First-principles data

Crystal  Symmetry  System  Theory  Remark  Result  measured
rhombohedral Al₃ScO₆  R3  +3.6% [0001] uniaxial strain, lateral dimensions fixed  PBEsol  without LO-TO splitting  highest-frequency Γ mode without LO–TO splitting 674 cm⁻¹  -
antiperovskite Sc₃BIn  Pm3̄m  -  PBE  -  lowest optical phonon frequency at Γ (imaginary shown as negative) 114.7 cm⁻¹  -
monoclinic Al₂CuPt  P2/m  ε_biax = +3% in the (001) plane  MACE-MPA-0 (machine-learned potential)  -  elastic strain energy 18.11 meV/atom; half-trace of the in-plane stress tensor (compression negative) 6.317 GPa  -
tetragonal SiO₂  P4₁2₁2  at 6 GPa  PET-OMAD-S (machine-learned potential)  -  volume 11.4 A^3/atom  SiO2 (P3221) at ambient pressure: volume 12.54 Å³/atom (diffraction)
trigonal ordered PtSe₁.₅Te₀.₅  P3m1  -  PBE+D3(BJ)  -  volume 21.2 A^3/atom  -
orthorhombic In₂Sc₅N₇  Immm  -2.4% [100] uniaxial strain, lateral dimensions fixed  PBEsol  -  elastic strain energy 9.254 meV/atom; uniaxial stress (+ tensile, − compressive) -10.58 GPa  -
orthorhombic MoTi  Cmmm  -  LDA  -  density of states within about 0.2 eV of the Fermi energy 1.067 states/eV per atom; mean magnitude of the group velocity on the Fermi surface 4.934 10⁵ m/s  -
orthorhombic TiHf₂Se₆  Immm  -  r²SCAN  -  net magnetization 0.07 μB/atom  -
tetragonal NbAg₂NaS₄  I4̄2m  -  HSE06@PBE  -  calculated energy band gap 2.00 eV  -
monoclinic ordered Zr₀.₅Ti₀.₅Cl₄  P2  ε_biax = +0.5% in the (001) plane  r²SCAN+D3(BJ)  -  elastic strain energy -0.037 meV/atom; half-trace of the in-plane stress tensor (compression negative) 0.208 GPa  -
TaNb3S8  R3m  -  TPSS  doubtful: it includes the strain energy of another functional's geometry  ΔEf -1.01 eV per atom  -
zincblende BiGa  -  +1.6% uniaxial deformation along [001]  PET-OMat-S (machine-learned potential)  -  volume 34.1 A^3/atom  -
scheelite-type CeAsO₄  -  in the unit cell of SmAsO₄  PBEsol  -  calculated energy band gap 0.00 eV  -
rhombohedral FeNi  R3̄m  -  LDA  doubtful: it includes the strain energy of another functional's geometry  ΔEf 0.02 eV per atom  -
rhombohedral ZnSiN₂  R3m  ε_biax = -2.4% in the (0001) plane  PBE  -  elastic strain energy 16.37 meV/atom; half-trace of the in-plane stress tensor (compression negative) -9.989 GPa  -
orthorhombic Ir₃Pt₂CoFe₂  Pmm2  ε_biax = -1% in the (010) plane  PBEsol  -  volume 13.1 A^3/atom  -
rhombohedral ordered Sn₂.₅Ge₀.₅C₂  R3m  at 2.5 GPa  PBEsol  -  length of lattice vector a 3.597 angstrom; unit-cell parameter c 46.82 angstrom; density 6.781 g/cm3; average nearest-neighbour interatomic distance 2.215 angstrom; shortest bond length from Sn to its first coordination sphere 2.168 angstrom; maximum distance from Sn to its first-shell neighbors 2.192 angstrom  -
AlTaRuCo5  Pmm2  -  MACE-MPA-0 (machine-learned potential)  without LO-TO splitting  highest-frequency Γ mode without LO–TO splitting 312 cm⁻¹  -
tetragonal Gd₂O₂Te  I4/mmm  -  SevenNet-l3i5 (machine-learned potential)  -  volume 20.2 A^3/atom  volume 19.67 Å³/atom (diffraction)
monoclinic Ag₂Se  P2₁/c  -  rSCAN  -  calculated energy band gap 0.00 eV  Ag2Se (P212121): band gap 0.2 eV (polycrystal)
tetragonal CuZrSiAs  P4/nmm  ε_biax = +2% in the (001) plane  PET-OMAD-S (machine-learned potential)  -  volume 16.1 A^3/atom  -
monoclinic Nb₄Li₂O₁₁  C2/m  -  r²SCAN+rVV10  doubtful  hole effective mass (harmonic mean over directions) 2.354 m₀  -
cubic CuCdPdBa  F4̄3m  -  LDA (VWN)  -  density of states within about 0.2 eV of the Fermi energy 0.419 states/eV per atom; mean magnitude of the group velocity on the Fermi surface 6.277 10⁵ m/s  -
CuPt-ordered Ga₀.₅Al₀.₅As  R3m  -  PET-OMat-S (machine-learned potential)  -  Debye temperature from elastic constants 348.5 K  -